Simulation summary

PET-OMat-S (machine-learned potential) gives CuAsS2 (P-4m2) a softest optical mode frequency at q = 0 (negative if unstable) of 69.36 1/cm.
HSE06@PBE gives TlI-type SnS (+1.2% uniaxial strain along [001]) a calculated min. direct gap of 1.049 eV. When unstrained SnS (orthorhombic, Pnma) is measured, the smallest direct gap is 1.3 eV (bulk).
DFT (PBE) predicts that omeiite (OsAs2) (Pnnm) (+1.5% biaxial strain in the (010) plane) has a mean atomic volume of 17.8 Å3/atom. Measurements on unstrained OsAs2 (Pnnm) find a volume of 16.82 Å³/atom (diffraction).
DFT (PBE) predicts that intermetallic Ir3Al4 (C2/m) (remark: doubtful: the cell's symmetry or starting geometry may have kept it from a lower structure) has a mean atomic volume of 17.4 Å3/atom.
DFT (PBE) gives the indium gallium aluminum nitride InGa2Al3N6 (Cm) a mean atomic volume of 11.8 Å3/atom.
DFT (PBE) predicts that FeMn2CSn (P4/mmm) (+1.5% uniaxial strain along [100]) has a magnetic moment of 0.72 Bohr magnetons per atom.
DFT (PBE) predicts that Ge3Si (P-6m2) (+1% uniaxial strain along [0001]) has a softest optical mode frequency at q = 0 (negative if unstable) of 50.58 1/cm.
PET-OMat-S (machine-learned potential) gives intermetallic CoCuAl3 (P3m1) a bulk modulus B_0 of 120 GPa.